[r²SCAN+rVV10] ThCBr (space group C2/m, No. 12): energy of formation = -1.26 eV/atom
[r²SCAN+rVV10] KBaMg3As3 (space group Pmmn, No. 59): theoretical band gap = 0.90 eV
[DFT (PBE)] Y6FeSb2 (space group P-62m, No. 189): volume = 27.2 Å³/atom; vs measured: volume = 26.85 Å³/atom (diffraction)
[DFT (r2SCAN)] NdPt2Pb (space group P6_3/mmc, No. 194): energy of formation = -0.83 eV/atom
[r²SCAN+rVV10] SbAsO3 (space group R3, No. 146): density = 4.42 g/cm³, cohesive energy = 4.17 eV/atom
[DFT (PBE)] CsNbN2 (space group Fd-3m, No. 227): energy of formation = -0.80 eV/atom
[r²SCAN+DMFT on the frontier bands at 600 K] RuOF2 (space group Cmc21), bands: r2scan, kelvin: 600: instantaneous local moment along one axis by DMFT on the frontier bands = 1.97 μB
[DFT (PBE)] Be2Ge (space group Fm-3m, No. 225): energy of formation = 0.25 eV/atom
[DFT (r2SCAN)] InRhO2(OH)2 (space group R3m, No. 160): density = 5.82 g/cm³, cohesive energy = 4.22 eV/atom
[AFQMC on cohesion (against r²SCAN)] AgZnF3 (space group Pm-3m): correction by AFQMC to the cohesive energy = -0.03 eV per atom
[DFT (r2SCAN)] Mg3AsP (space group P3m1): energy of formation = -0.77 eV/atom
[DFT (PBE)] NiZrTa2O8 (space group P2, No. 3): volume = 11.8 Å³/atom
[a fit to the RPA's screening (on r²SCAN's bands)] K4H3(BH4) (space group R3m, No. 160): inverse range of the screening = 1.17 Å⁻¹
[r²SCAN+U] Sm2MnMoO6 (space group P21/c) (remark: 4f moments left out; the magnetic order is undecided): largest atomic moment = 4.16 μB, magnetisation = 0.00 T, lead of parallel spins over the best other order = -18 meV per magnetic atom
[r²SCAN+rVV10] Hf2NSe2 (space group P-3m1, No. 164): density = 9.40 g/cm³, energy above competing phases = 158 meV/atom, cohesive energy = 6.29 eV/atom, states at Fermi level = 0.23 per eV per atom
[DFT (r2SCAN)] Ti7Fe9Al2 (space group P-3m1, No. 164) (remark: the magnetic order is undecided): largest atomic moment = 1.03 μB, magnetisation = 0.06 T, size of the spin polarisation at Fermi level = 55 %, lead of parallel spins over the best other order = 0.0 meV per magnetic atom
[hybrid DFT (HSE06)] Ho2MgO4 (space group Fd-3m) (remark: 4f levels left out): theoretical least direct gap = 5.50 eV
[r²SCAN+rVV10] BaPdS6 (space group P4_2/m, No. 84): density = 3.62 g/cm³, energy above competing phases = 51 meV/atom, cohesive energy = 3.88 eV/atom
[r²SCAN linear response, mean field] Rb3MgPd2F9 (space group P4/mmm): mean-field Néel temperature by linear response = 990 K
[DFT (PBE)] Pa3U (space group I4/mmm, No. 139): net moment = 0.00 μB/atom
[hybrid DFT (HSE06)] strontium monoxide (SrO) (space group Pm, No. 6): theoretical least direct gap = 2.22 eV; vs measured: SrO (Fm-3m): smallest direct gap = 5.79 eV (at X, at an unstated temperature, by optical measurements, on a single crystal)
[G₀W₀@r²SCAN] IrSbTe (space group Pca21), start: r²SCAN: least direct gap by G0W0 from r2SCAN = 1.33 eV, excess of the least direct gap over the band gap by G0W0 from r2SCAN = 0.42 eV
[DFT (r2SCAN)] shandite-type Pd3Pb2Se2: theoretical band gap = 0.00 eV
[DFT (r2SCAN)] Li2ZrBr4Cl2 (space group C2/c, No. 15): net moment = 0.00 μB/atom
[DFT (PBE)] YIr2Si2 (space group P4/nmm, No. 129): density = 10.46 g/cm³, energy above competing phases = 23 meV/atom, cohesive energy = 6.65 eV/atom, states at Fermi level = 0.47 per eV per atom
[DFT (r2SCAN)] Cm3NiPd2 (space group Pnma, No. 62): energy of formation = -0.63 eV/atom
[DFT (r2SCAN)] Gd3PbC (space group Pm-3m, No. 221): density = 9.36 g/cm³, energy above competing phases = -92 meV/atom, cohesive energy = 5.13 eV/atom, states at Fermi level = 0.32 per eV per atom
[r²SCAN+U] Ce3Th2O10 (space group C2/m): theoretical band gap = 2.22 eV
[DFT (r2SCAN)] inverse Heusler Fe2CoSi (space group F-43m): theoretical band gap = 0.00 eV
[DFT (r2SCAN)] Ba2AgOsO6 (space group I4/m, No. 87): energy of formation = -1.87 eV/atom
[r²SCAN+U] Li2Ni3O6 (space group P-1, No. 2): largest atomic moment = 0.97 μB, magnetisation = 0.00 T, lead of parallel spins over the best other order = -7 meV per magnetic atom
[DFT (r2SCAN)] Li2FeBr4 (space group Cmmm, No. 65): largest atomic moment = 3.58 μB, magnetisation = 0.00 T, lead of parallel spins over the best other order = -3 meV per magnetic atom